First-principles data

With r2SCAN, we obtain for MgHfIn2 intermetallic (P4/mmm, #123) an atomic volume of 21.8 Å³ per atom. With r2SCAN+rVV10, we obtain for Ce2Ga2IBr (P3m1, #156) an atomic volume of 29.9 Å³ per atom. With r2SCAN+rVV10, we obtain for La2NiBi intermetallic (Pnma, #62) an atomic volume of 28.7 Å³ per atom. With r2SCAN, we obtain for L12 La3In (Pm-3m) an atomic volume of 32.8 Å³ per atom. As measured, it has a volume of 32.88 Å³/atom (diffraction). With r2SCAN, we obtain for the lanthanum rhodium arsenide LaRh3As2 (C2/m, #12) an atomic volume of 17.5 Å³ per atom. With r2SCAN+rVV10, we obtain for Fr2CoSe2 (Ibam) an atomic volume of 35.8 Å³ per atom. Calculations on Rb5I4Br (Immm) with r2SCAN+rVV10 yield an atomic volume of 46.9 Å³ per atom. With r2SCAN, we obtain for Zr2Pd4In3 (P-3m1) an atomic volume of 18.4 Å³ per atom.